Computed values

nickel disilicide (NiSi2) [Fm-3m], P = 6 GPa / DFT-LDA (remark: without LO-TO splitting) / highest zone-center phonon: 356 cm-1
hexagonal sodium phosphide [P6_3/mmc], biaxial ε∥ = -2%, (0001) plane / r2SCAN meta-GGA / calculated band gap: 1.01 eV
ordered In0.5Ga0.5N [P3m1] / GGA-PBE / lowest optical phonon at the zone centre (negative if imaginary): 105.5 cm⁻¹
rock-salt yttrium monosulfide / GGA-PBEsol (remark: doubtful) / resistivity at 300 K: 19.5 μΩ cm
graphite (C) [P63/mmc], -4.5% uniaxial strain along [11-20] / GFN1-xTB (tight binding) / volume: 8.3 Å³/atom [measured: unstrained C (P63/mmc): volume = 8.82 Å³/atom (diffraction)]
gamma-titanium aluminide, biaxial ε∥ = +3%, (001) plane / GGA-PBEsol / lattice constant a: 2.878 Å / lattice constant c: 3.899 Å / density: 3.849 g/cm³ / mean distance to the nearest neighbour: 2.818 Å / shortest distance from Al to its first shell of neighbours: 2.818 Å / longest distance from Al to its first shell of neighbours: 2.878 Å [measured: TiAl (tetragonal P4/mmm): a = 2.826, c = 4.074 Å (phase in multiphase Dy-doped Ti-Al alloy, XRD Rietveld refinement); unstrained TiAl (γ, L1_0, P4/mmm): density = 3.837 g/cm³]
B2 TiRu [Pm-3m] / r2SCAN meta-GGA / bulk modulus: 230 GPa
orthorhombic SiS2 [Ibam], -1.2% biaxial strain in the (100) plane / HSE06@PBE / calculated band gap: 3.67 eV
rock-salt scandium nitride, P = 2 GPa / r2SCAN meta-GGA / lattice constant a: 4.484 Å / density: 4.343 g/cm³ / mean distance to the nearest neighbour: 2.242 Å / shortest distance from N to its first shell of neighbours: 2.242 Å / longest distance from N to its first shell of neighbours: 2.242 Å / change in volume: -0.914 % [measured: ScN (cubic, Fm-3m) at ambient pressure: density = 4.21 g/cm³ (theoretical density); ScN (rocksalt, Fm-3m) at ambient pressure: a = 4.502 Å]
tetragonal hafnium dihydride, biaxial ε∥ = +0.8%, (001) plane / GGA-PBEsol / strain normal to the (001) plane: -1.057 %
wurtzite zinc telluride / optB88-vdW / bulk modulus: 47 GPa [measured: ZnTe (cubic ZnS type, F-43m): bulk modulus = 51 GPa (mean cation polyhedral modulus, equals crystal's by symmetry)]
ordered Ga0.5Al0.5N [P4/mmm], -3% [001] uniaxial strain / optB88-vdW / energy relative to the unstrained cell: 7.349 meV/atom / uniaxial stress, positive in tension: -8.877 GPa
aluminum arsenide (AlAs), +3% [001] uniaxial strain / LAK (remark: without LO-TO splitting) / highest zone-center phonon: 359 cm-1 [measured: unstrained AlAs (zinc blende, F-43m): highest zone-centre phonon = 363 cm⁻¹ (Raman)]
Cs2SnBr4Cl2 [I4/mmm] / DFT-LDA (remark: doubtful) / hole mass (harmonic mean over directions): 1.114 m_e
RhNiAl2 [P4/mmm] / GGA-PBEsol / resistivity times mean free path, ρλ (mean over directions): 11.05 10⁻¹⁶ Ω m² / resistivity times mean free path, ρλ (in the basal plane): 11.62 10⁻¹⁶ Ω m² / resistivity times mean free path, ρλ (along c): 10.07 10⁻¹⁶ Ω m² / Poisson's ratio (Hill average): 0.305 / longitudinal speed of sound in a polycrystal: 6.519 km/s / transverse speed of sound in a polycrystal: 3.452 km/s
Sr3NAs [Pm-3m] / PET-MAD-S 1.6 (machine-learned potential) / volume: 26.2 Å³/atom